| Compound | Space group | System | Functional | Remark | Theoretical band gap [eV] | experimental value |
|---|---|---|---|---|---|---|
| Na<sub>2</sub>LiRhH<sub>6</sub> | Fm-3m | - | DD-r²SCANH | - | 5.32 | - |
| Fe2Co3 | - | (0001) film, about 8 Å thick ({111} on the underlying cubic axes), with Pd for the outermost Co | PBEsol+SOC | - | 0.00 | - |
| Ni<sub>5</sub>Si(010) slab | Cmmm | 15.3 Å film | PBEsol+DMFT | - | 0.00 | - |
| ordered Nb<sub>2</sub>Se<sub>1.5</sub>S<sub>1.5</sub> | Pm | - | DFT (PBEsol) | - | 0.00 | - |
| RuCo2PtAl4 | P4/mmm | - | DFT (PBEsol) | - | 0.00 | - |
| LaNi2Zn5 | Immm | (010) surface, 7.2 Å film | hybrid DFT (HSE06) | - | 0.00 | - |
| CaLaNiCu(110) slab | Amm2 | 7.1 Å film | hybrid DFT (HSE06) | - | 0.00 | - |
| Ba6MoWO12 | R-3 | - | DFT (PBEsol) | - | 2.61 | - |
| CaRhSb<sub>2</sub>(11-20) slab | R3m | 8.5 Å film | hybrid DFT (HSE06) | - | 0.23 | - |
| Cu<sub>5</sub>Ge | C2/m | - | hybrid DFT (HSE06) | - | 0.00 | - |
| MgPt<sub>5</sub>Pd<sub>2</sub> | I4/mmm | - | HSE12 | - | 0.00 | - |
| La<sub>3</sub>IrO<sub>7</sub> | Cmcm | - | HISS | doubtful | 1.59 | - |
| Au2AgInSb | P3m1 | (11-20) surface, 4.3 Å film | MS-PBEl | - | 0.00 | - |
| CdGePAs | Cc | - | PBE0 | - | 1.73 | - |
| Bi<sub>2</sub>SbTe | R-3m | - | HSEsol | - | 0.00 | - |
| Zr<sub>4</sub>MnRh<sub>3</sub>(110) slab | P4/mmm | 11.4 Å film | hybrid DFT (HSE06) | - | 0.00 | - |
| NaAg<sub>2</sub>Tl<sub>3</sub>S<sub>6</sub> | C2/m | - | hybrid DFT (HSE06) | doubtful | 0.73 | - |
| CdNb<sub>2</sub>O<sub>6</sub> | C2/m | - | hybrid DFT (HSE06) | - | 4.89 | - |
| CaAgTeCl | C2/m | - | HSE06+D3(BJ) | - | 2.61 | - |
| Ta<sub>2</sub>VO<sub>6</sub>(010) slab | C2/m | 5.6 Å film | hybrid DFT (HSE06) | - | 1.71 | - |
| NiCuZnAl | P4mm | (110) surface, 8.2 Å film | HISS | - | 0.00 | - |
| In2TeSe | P63mc | sheet, 2 layers | HSE06+D3 | - | 1.50 | - |
| K<sub>2</sub>MnI<sub>5</sub>(100) slab | I4mm | 8.3 Å film | hybrid DFT (HSE06) | - | 0.94 | - |
| Sr<sub>2</sub>OTe(110) slab | Cmcm | 12.2 Å film | hybrid DFT (HSE06) | - | 2.47 | - |
| Hf<sub>2</sub>TiNbN<sub>4</sub> | R3m | - | HISS | - | 0.00 | - |
| Cd<sub>3</sub>SeTe<sub>2</sub>(010) slab | Cc | 20.2 Å film | HISS | - | 2.06 | - |
| Ge<sub>2</sub>Si<sub>5</sub>(100) slab | C2/m | 15.7 Å film, hydrogen-capped | HISS | - | 1.72 | - |
| CuPtSb(001) slab | Cmce | 9.7 Å film | hybrid DFT (HSE06) | - | 0.00 | - |
| Sc2HfIn | P4/mmm | (110) surface, 9.2 Å film | mBEEF | - | 0.00 | - |
| CoSn<sub>4</sub>(100) slab | P4/nbm | 12.4 Å film | DFT (r2SCAN) | - | 0.00 | - |
| TiO<sub>2</sub>-II | Pbcn | - | HISS | - | 5.00 | TiO2 (Pbcn): optical gap 3.18 eV (nanostructure, roughly, taken as an indirect gap, at an unstated temperature, by EELS and diffuse reflectance, on a nanocrystalline powder) |
| CaMnRhP<sub>2</sub>(100) slab | I-4m2 | 7.9 Å film | hybrid DFT (HSE06) | - | 0.00 | - |